First-principles data

compound; symmetry; system; measured; theory; remark; result
trigonal HfSSe; P3m1; -; -; optB88-vdW; -; "VRH shear modulus G 26.55 GPa; aggregate Young's modulus Y (VRH) 65.09 GPa; elastic tensor component C11 131.1 GPa; elastic tensor component C12 26.10 GPa; elastic tensor component C13 11.48 GPa"
rhombohedral Fe3Pd2; R-3m; -; -; EAM (force field); -; "VRH shear modulus G 49.55 GPa; aggregate Young's modulus Y (VRH) 134.3 GPa; elastic tensor component C11 250.3 GPa; elastic tensor component C12 122.5 GPa; elastic tensor component C13 97.59 GPa; elastic tensor component C33 258.6 GPa"
trigonal ordered GaP0.5As0.5; P3m1; constrained to the In2PAs lattice; -; PET-OMat-S+D3(BJ) (machine-learned potential); -; "VRH shear modulus G 32.45 GPa; aggregate Young's modulus Y (VRH) 61.89 GPa; elastic tensor component C11 63.77 GPa; elastic tensor component C12 -0.59 GPa; elastic tensor component C13 -7.13 GPa; elastic tensor component C33 72.14 GPa"
InGa2PAs2; P3m1; -; -; r2SCAN; -; "VRH shear modulus G 40.98 GPa; aggregate Young's modulus Y (VRH) 102.7 GPa; elastic tensor component C11 128.2 GPa; elastic tensor component C12 40.11 GPa; elastic tensor component C13 34.97 GPa"
rhombohedral CSTl2; R-3m; -; -; PET-MAD-S 1.6 (machine-learned potential); -; "VRH shear modulus G 32.93 GPa; aggregate Young's modulus Y (VRH) 87.19 GPa; elastic tensor component C11 126.2 GPa; elastic tensor component C12 59.69 GPa; elastic tensor component C13 56.68 GPa; elastic tensor component C33 145.8 GPa"
cubic rubidium calcium trifluoride; -; -; shear modulus 27.28 GPa (perovskite, 298 K, Hill average of measured single-crystal constants, ultrasonic pulse); r2SCAN; -; "VRH shear modulus G 29.79 GPa; aggregate Young's modulus Y (VRH) 75.84 GPa; elastic tensor component C11 124.0 GPa; elastic tensor component C12 21.49 GPa; elastic tensor component C44 20.38 GPa"
galena (PbS); Fm-3m; -; shear modulus 32.6 GPa (galena, isotropic mean value for mineral), Young's modulus 70.2 GPa (300 K, ultrasonic pulse-echo), C11 127 GPa (rock salt, 300 K), C12 28.9 GPa (galena, 298 K), C44 25 GPa (galena, single crystal, 298 K), Poisson's ratio 0.267 (isotropic-solid value); rev-vdW-DF2; -; "VRH shear modulus G 31.69 GPa; aggregate Young's modulus Y (VRH) 80.15 GPa; elastic tensor component C11 140.7 GPa; elastic tensor component C12 14.76 GPa; elastic tensor component C44 19.25 GPa; Poisson's ratio ν_H in the Hill approximation 0.265"
wurtzite cadmium(II) selenide; -; -; shear modulus 15.3 GPa, Young's modulus 42 GPa, C11 74.1 GPa, C12 45.16 GPa (hexagonal, single crystal, 298 K), C13 39.3 GPa (hexagonal, point group 6mm, single crystal); r2SCAN; -; "VRH shear modulus G 14.87 GPa; aggregate Young's modulus Y (VRH) 40.69 GPa; elastic tensor component C11 72.34 GPa; elastic tensor component C12 44.15 GPa; elastic tensor component C13 37.26 GPa"
CuCo3; R-3m; -; -; PET-OMat-S (machine-learned potential); -; "VRH shear modulus G 80.88 GPa; aggregate Young's modulus Y (VRH) 210.4 GPa; elastic tensor component C11 321.2 GPa; elastic tensor component C12 125.8 GPa; elastic tensor component C13 91.13 GPa; elastic tensor component C33 326.4 GPa"
monoclinic Cd3HgSe5Zn; Cm; -; -; MACE-MPA-0 (machine-learned potential); -; "VRH shear modulus G 14.47 GPa; aggregate Young's modulus Y (VRH) 38.91 GPa; Poisson's ratio ν_H in the Hill approximation 0.345; longitudinal sound velocity v_l (polycrystalline) 3.266 km/s; polycrystalline shear wave velocity 1.590 km/s; Debye temperature Θ_D from the average sound velocity 173.2 K"
monoclinic AsLiSe2; C2/m; initial symmetry C2/m; -; PBEsol; -; "VRH shear modulus G 19.21 GPa; aggregate Young's modulus Y (VRH) 47.72 GPa; Poisson's ratio ν_H in the Hill approximation 0.242; longitudinal sound velocity v_l (polycrystalline) 3.411 km/s; polycrystalline shear wave velocity 1.991 km/s; Debye temperature Θ_D from the average sound velocity 240.1 K"
ScIn2N3; P3m1; -; -; PBEsol; -; "VRH shear modulus G 48.05 GPa; aggregate Young's modulus Y (VRH) 129.3 GPa; elastic tensor component C11 228.5 GPa; elastic tensor component C12 109.2 GPa; elastic tensor component C13 86.82 GPa"
monoclinic C5Si7; Cm; -; -; PET-OMat-S (machine-learned potential); -; "VRH shear modulus G 49.07 GPa; aggregate Young's modulus Y (VRH) 127.6 GPa; Poisson's ratio ν_H in the Hill approximation 0.300; longitudinal sound velocity v_l (polycrystalline) 7.843 km/s; polycrystalline shear wave velocity 4.190 km/s; Debye temperature Θ_D from the average sound velocity 597.1 K"
NbZrVN3; Fmm2; -; -; MACE-MPA-0 (machine-learned potential); -; "VRH shear modulus G 96.67 GPa; aggregate Young's modulus Y (VRH) 259.6 GPa; ω_max(Γ) of the simulation cell 614.3 cm-1; Poisson's ratio ν_H in the Hill approximation 0.343; longitudinal sound velocity v_l (polycrystalline) 7.587 km/s; polycrystalline shear wave velocity 3.711 km/s"
SiGe; P63/mmc; -; -; PET-MAD-S 1.6 (machine-learned potential); -; "VRH shear modulus G 32.68 GPa; aggregate Young's modulus Y (VRH) 86.79 GPa; energy difference ΔE with respect to the P3m1 phase 477.4 meV/atom"
trigonal Ge5Si7; P3m1; -; -; GFN1-xTB (tight binding); -; "VRH shear modulus G 39.43 GPa; aggregate Young's modulus Y (VRH) 101.2 GPa; elastic tensor component C11 138.2 GPa; elastic tensor component C12 52.61 GPa; elastic tensor component C13 40.38 GPa"
ScFe2BiO6; R3; -; -; SevenNet-0 (machine-learned potential); -; "VRH shear modulus G 55.47 GPa; aggregate Young's modulus Y (VRH) 143.8 GPa; elastic tensor component C11 221.3 GPa; elastic tensor component C12 107.4 GPa; elastic tensor component C13 70.74 GPa; elastic tensor component C33 152.5 GPa"
cubic AgMnPbPt; F-43m; -; -; MACE-MPA-0 (machine-learned potential); -; "VRH shear modulus G 10.04 GPa; aggregate Young's modulus Y (VRH) 29.11 GPa; elastic tensor component C11 101.7 GPa; elastic tensor component C12 92.65 GPa; elastic tensor component C44 16.96 GPa; Poisson's ratio ν_H in the Hill approximation 0.449"
tetragonal Ba2H6Hg; I4/mmm; -; -; PET-OMAD-S (machine-learned potential); -; "VRH shear modulus G 20.85 GPa; aggregate Young's modulus Y (VRH) 51.81 GPa; elastic tensor component C11 70.22 GPa; elastic tensor component C12 7.95 GPa; elastic tensor component C13 25.28 GPa; elastic tensor component C33 45.47 GPa"
rhombohedral AlO6Sc2Y; R3; -; -; MACE-MPA-0 (machine-learned potential); -; "VRH shear modulus G 77.31 GPa; aggregate Young's modulus Y (VRH) 201.2 GPa; elastic tensor component C11 299.2 GPa; elastic tensor component C12 140.1 GPa; elastic tensor component C13 101.6 GPa; elastic tensor component C33 247.9 GPa"
hexagonal KPSn; P6_3mc; -; -; PET-OMAD-S+D3(BJ) (machine-learned potential); -; "VRH shear modulus G 18.57 GPa; aggregate Young's modulus Y (VRH) 47.19 GPa; elastic tensor component C11 61.25 GPa; elastic tensor component C12 25.00 GPa; elastic tensor component C13 23.61 GPa; elastic tensor component C33 45.14 GPa"
cubic Li3Pb; Fm-3m; -; -; MACE-MPA-0 (machine-learned potential); -; "VRH shear modulus G 14.99 GPa; aggregate Young's modulus Y (VRH) 36.69 GPa; elastic tensor component C11 28.03 GPa; elastic tensor component C12 19.17 GPa; elastic tensor component C44 31.75 GPa; Poisson's ratio ν_H in the Hill approximation 0.224"
tetragonal Mn2Ni3Pd3; P-4m2; -; -; MACE-MPA-0 (machine-learned potential); -; "VRH shear modulus G 68.85 GPa; aggregate Young's modulus Y (VRH) 180.2 GPa; elastic tensor component C11 207.8 GPa; elastic tensor component C12 136.2 GPa; elastic tensor component C13 124.8 GPa; elastic tensor component C33 225.4 GPa"
w-indium(III) nitride; -; -; "C12 104 GPa (wurtzite, 300 K); InN (P63mc): C11 225 GPa (film, grazing-incidence inelastic x-ray scattering), C13 108 GPa (film, grazing-incidence inelastic x-ray scattering), C33 265 GPa (film, grazing-incidence inelastic x-ray scattering)"; PBE; doubtful; "VRH shear modulus G 51.61 GPa; aggregate Young's modulus Y (VRH) 135.7 GPa; elastic tensor component C11 197.6 GPa; elastic tensor component C12 94.96 GPa; elastic tensor component C13 76.36 GPa; elastic tensor component C33 206.2 GPa"
tetragonal HgS2Sn; P4/mmm; -; -; MACE-MPA-0 (machine-learned potential); -; "VRH shear modulus G 17.29 GPa; aggregate Young's modulus Y (VRH) 46.79 GPa; elastic tensor component C11 76.81 GPa; elastic tensor component C12 45.68 GPa; elastic tensor component C13 38.74 GPa; elastic tensor component C33 76.59 GPa"
orthorhombic AlGa3P3Sb; Pmm2; constrained to the Ga3AlAs3Sb lattice; -; PET-OMAD-S (machine-learned potential); -; "VRH shear modulus G 34.99 GPa; aggregate Young's modulus Y (VRH) 83.77 GPa"
YSc2AlN4; P2/m; -; -; PET-OMAD-S (machine-learned potential); -; "VRH shear modulus G 128.0 GPa; aggregate Young's modulus Y (VRH) 314.0 GPa; Poisson's ratio ν_H in the Hill approximation 0.227; longitudinal sound velocity v_l (polycrystalline) 8.701 km/s; polycrystalline shear wave velocity 5.174 km/s; Debye temperature Θ_D from the average sound velocity 758.5 K"
orthorhombic AgCoCu3; Imm2; -; -; EAM (force field); doubtful: it relaxed to a cell whose proportions differ from the given one's by over 8%; "VRH shear modulus G 33.09 GPa; aggregate Young's modulus Y (VRH) 91.26 GPa; Poisson's ratio ν_H in the Hill approximation 0.379; longitudinal sound velocity v_l (polycrystalline) 4.327 km/s; polycrystalline shear wave velocity 1.911 km/s; Debye temperature Θ_D from the average sound velocity 272.4 K"
trigonal Pb3SSeTe; P3m1; -; -; LDA; -; "VRH shear modulus G 32.10 GPa; aggregate Young's modulus Y (VRH) 81.44 GPa; elastic tensor component C11 100.6 GPa; elastic tensor component C12 30.62 GPa; elastic tensor component C13 46.18 GPa"
LiLaRu2O6; P4/mmm; -; -; SevenNet-l3i5 (machine-learned potential); -; "VRH shear modulus G 30.40 GPa; aggregate Young's modulus Y (VRH) 86.02 GPa; elastic tensor component C11 255.7 GPa; elastic tensor component C12 100.2 GPa; elastic tensor component C13 142.4 GPa; elastic tensor component C33 231.6 GPa"
monoclinic Hf4S5Se2Te; Cm; -; -; PET-MAD-S 1.6 (machine-learned potential); -; "VRH shear modulus G 28.18 GPa; aggregate Young's modulus Y (VRH) 69.95 GPa"
monoclinic Al2GaLuO6; Cm; -; -; PBEsol; -; "VRH shear modulus G 46.26 GPa; aggregate Young's modulus Y (VRH) 122.9 GPa"